Computed values

Task: estimate the N12 result for cubic zirconium (Fm-3m, #225).
Answer: mean atomic volume 22.7 Å^3/atom
As measured, Zr (Im-3m) has a volume of 23.72 Å³/atom (diffraction).

Task: estimate the LDA result for trigonal GePbC2 (P3m1, #156).
Answer: DOS within ~0.4 eV of EF 0.123 states/eV per atom

Q: What does r2SCAN give for Ta3NbO10 (Cm) (at 4 GPa)?
A: The cell parameter a is 7.640 Å, the cell parameter along the b axis is 7.690 Å, the unit-cell edge length c is 6.771 Å, the ρ is 6.930 g/cm³, the mean NN distance is 1.921 Å and the shortest bond length from O to its first coordination sphere is 1.868 Å.

Task: estimate the rev-vdW-DF2 result for HfNiGa (P-62m) (-3% biaxial strain in the (0001) plane).
Answer: DOS within ~0.2 eV of EF 0.497 states/eV per atom

Q: What does r2SCAN give for IrRh6Cd (P4/mmm) (on the lattice of IrRh6Zn) (remark: doubtful: the average over energy may be far from the value at the Fermi level itself, and can even change the other way)?
A: The DOS within ~0.2 eV of EF is 0.925 states/eV per atom.

Q: What does r²SCAN+D3(BJ) give for monoclinic TaTiVWS8 (P2/m, #10)?
A: The enthalpy of formation is -1.15 eV per atom.

Task: estimate the LDA result for cubic Ba2HgMoO6 (Fm-3m, #225).
Answer: isotropic shear modulus μ (Hill approximation) 36.95 GPa, Young's modulus (Voigt–Reuss–Hill average) 102.0 GPa, stiffness matrix element C11 199.7 GPa, stiffness matrix element C12 112.5 GPa and stiffness matrix element C44 33.10 GPa

Q: What does SOGGA give for rhombohedral Mg2Cd3S3Se2 (R3m, #160)?
A: The directionally averaged hole effective mass (harmonic mean) is 0.342 mₑ.

Q: What does SevenNet-0 (machine-learned potential) give for tetragonal WRu5Si4 (P4/mmm, #123)?
A: The compression modulus is 275 GPa.

Task: estimate the OFR2 result for tetragonal Pt8Al (I4/mmm, #139) (under uniaxial strain of -2% in the [001] direction).
Answer: calculated energy band gap 0.00 eV

Task: estimate the PBEsol+SOC result for UHf2O6 (C2/m).
Answer: maximum site-projected spin moment 1.648 μ_B and magnitude of the largest atomic orbital magnetic moment 3.016 μ_B

Q: What does HSE06 give for trigonal CaK2Se2 (P-3m1, #164) ((10-10) plane strained biaxially by +1.6%)?
A: The mean atomic volume is 32.5 Å^3/atom.

Task: estimate the rVV10 result for monoclinic C16H24I4CuN2 (C2, #5) (remark: doubtful: the gap is so narrow that the bands may be inverted).
Answer: average electron effective mass 5.60 mₑ

Q: What does PBEsol give for NaLiGeTeO6 (R3) (+1% biaxial strain in the (0001) plane)?
A: The mean atomic volume is 11.9 Å^3/atom.

Q: What does MS-B86bl give for InZrN2 (Imma) (remark: doubtful: it includes the strain energy of another functional's geometry)?
A: The total energy with respect to the P4/mmm-ordered phase is 17.52 meV per atom.

Task: estimate the MVS result for Ti2PSb (P63/mmc) (-2% uniaxial strain along [11-20]).
Answer: reflectance at 589 nm 43.66 %, real refractive index (589 nm) 2.909, optical constant k at λ = 589 nm 2.318, real refractive index (193 nm) 1.886 and optical constant k at λ = 193 nm 1.944